TiTaGe (P-62m) / MACE-MPA-0 (machine-learned potential) / formation enthalpy -0.50 eV atom⁻¹
Hf3ZrRh2 (P4mm), niobium substituting for zirconium, site fraction 1/4 / r2SCAN meta-GGA / substitution energy 0.36 eV
HgSb2 (I4_1/amd) / DFT (PBEsol) (remark: doubtful) / electronic DOS in a window of about ±0.2 eV centered on the Fermi energy 0.399 states/eV per atom
Li2IrSi3 (P6_3/mmc) / DFT (PBEsol) / formation enthalpy -0.51 eV atom⁻¹
CoO (cobalt monoxide) (P6_3mc) / DFT (PBEsol) (remark: not the ground state) / mean atomic volume 9.2 Å³ per atom; vs experimental value: CoO (Fm-3m): volume 9.68 Å³/atom (diffraction)
wurtzite lithium bromide (P6_3mc), (10-10) slab, 10.7 Å thick layer / HSE06 hybrid DFT / calculated direct band gap 6.041 eV; vs experimental value: bulk LiBr (Fm-3m): band gap 7.9 eV
Nb6NiAu (Pm-3) / r2SCAN meta-GGA / lattice parameter a 5.148 Å
Fe3Si (Fm-3m), Sb substituting for Si, 1 in 8 / WC / electronic DOS in a window of about ±0.4 eV centered on the Fermi energy 0.899 states/eV per atom / spin polarisation near the Fermi level 18.32 % / total magnetization of the cell 37.56 μ_B / largest atomic spin magnetic moment 2.450 μ_B
BaCuAsS4 (I-4) / PET-OMat-S (machine-learned potential) / elastic constant C44 12.33 GPa / polycrystalline Poisson's ratio ν (Hill average) 0.324
B3InSb3As (Pmm2) / HSE06 hybrid DFT / electronic DOS in a window of about ±0.4 eV centered on the Fermi energy 0.083 states/eV per atom
Ru2OsP12 (P1) / DFT (PBEsol) / average electron effective mass 0.48 m0
MgHfPtZn (F-43m), neutral hafnium-on-magnesium antisite, periodic cell with 32 atoms / r2SCAN meta-GGA / average outward displacement of the defect's nearest neighbors -0.034 Å / largest displacement magnitude among host-lattice atoms 0.128 Å